Compound	Symmetry	System	Theory	Average volume per atom [Å³ per atom]	experimental value
V3As2O9	#100	-	r2SCAN+U+rVV10	12.2	-
LaAsTe	#62	-	r2SCAN+rVV10	28.5	volume = 28.05 Å³/atom (153 K, diffraction)
TiMg4Si3O12	#1	-	HSE06	10.5	-
intermetallic Hf3Ta2Ir3	#193	-	PBE	18.4	-
actinium cobalt scandium oxide Ac2CoScO6	#148	without spin polarization	r2SCAN+U	12.5	-
NdSc3(BO3)4	R32	-	PBE	11.3	-
Sr3Os2Tc2O12	R32	-	r2SCAN+rVV10	12.4	-
SiBO3F	#146	-	r2SCAN	28.2	-
ordered HgBr0.5Cl0.5	#198	-	r2SCAN+rVV10	34.3	-
iron(III) vanadate (FeVO4)	#109	-	r2SCAN	9.9	FeVO4 (Cmcm): volume = 11.86 Å³/atom (diffraction)
V(OH)Cl·2H2O	#8	-	r2SCAN+rVV10	9.4	-
FeCd2SbO6	#146	-	r2SCAN+U	12.4	-
lead bismuth selenide PbBi2Se4	#166	-	PBE	31.4	-
tantalum vanadium oxide Ta3VO6	#148	-	PBE	13.0	-
barium chromium oxide Ba6Cr2O9	#155	-	r2SCAN	19.7	-
calcium gold antimonide CaAuSb	#216	-	PBE	26.4	CaAuSb (P63/mmc): volume = 23.85 Å³/atom (diffraction)
potassium ruthenium phosphide K5Ru8P9	#12	-	r2SCAN+rVV10	20.6	-
gadolinium ytterbium tin carbide Gd2YbSnC	#123	-	r2SCAN	23.8	-
ZrBrCl	Pnma	-	PBE	28.2	-
barium iron oxide BaFeO3	#15	-	r2SCAN+U	14.2	BaFeO3 (R3m): volume = 13.08 Å³/atom (293 K, diffraction)
InO(OH)	Pmn21	-	r2SCAN	10.0	volume = 9.80 Å³/atom (diffraction)
B1 rubidium hydride	-	-	PBE	27.7	volume = 27.50 Å³/atom (diffraction)
barium molybdenum oxide Ba4Mo2O7	#12	-	r2SCAN+U	17.1	-
actinium gold antimonide Ac3Au3Sb4	#220	-	r2SCAN	28.6	-
vanadium rhenium tin arsenide VReSn2As2	#11	-	r2SCAN	18.3	-
calcium copper nitride CaCuN	#131	-	PBE	15.5	-
barium copper gold arsenide Ba2CuAuAs2	#164	-	HSE06	26.6	-
samarium molybdenum oxide SmMoO3	#62	-	r2SCAN	12.6	-
La2Ni5B4	C2/m	-	r2SCAN	12.6	volume = 13.41 Å³/atom (diffraction)
thallium manganese fluoride (TlMnF3)	#221	-	r2SCAN	15.1	-
Mo2OBr4	#12	-	r2SCAN+U+rVV10	24.9	-
intermetallic KHgTl	#62	-	r2SCAN	33.0	-